| Formula | Space group | Functional | Remark | Formation energy [eV atom⁻¹] | measured |
|---|---|---|---|---|---|
| tetragonal In₃O₄Cl | P4/mmm | DFT (PBEsol) | - | -1.26 | - |
| tetragonal tin tungsten oxide SnWO₅ | I4mm | DFT (PBEsol) | doubtful: it includes the strain energy of another functional's geometry | -1.75 | - |
| tetragonal TbNi₂B₂C | I4/mmm | DFT (PBEsol) | - | -0.56 | - |
| monoclinic hafnium molybdenum selenide HfMoSe₄ | P2/m | PBE+D3(BJ) | - | -0.82 | - |
| tetragonal Ru-Rh-Al compound RuRh₄Al₅ | P4/m | DFT (PBE) | doubtful: it includes the strain energy of another functional's geometry | -1.02 | - |
| monoclinic rubidium potassium manganese oxide RbKMnO₂ | C2/c | PBE+U | - | -1.60 | - |
| rhombohedral Sr-Ti-Ni-Bi compound SrTiNi₂Bi₂ | R3m | vdW-DF-cx | - | -0.36 | - |
| rocksalt lanthanum monosulfide | - | DFT (PBEsol) | - | -2.25 | formation enthalpy -455 kJ/mol (298 K, thermochemical tables) |
| tetragonal Zn-Bi compound Zn₂Bi | I4₁/amd | DFT-LDA | doubtful: it includes the strain energy of another functional's geometry | 0.21 | - |
| orthorhombic CuBiSCl₂ | Cmcm | MS2 | doubtful: it includes the strain energy of another functional's geometry | -0.56 | - |
| orthorhombic ordered Mg₀.₅Zn₀.₅O | Imma | r2SCAN+rVV10 | doubtful: it includes the strain energy of another functional's geometry | -2.36 | - |
| tetragonal LaGeGa | I-4m2 | DFT-LDA | - | -0.78 | - |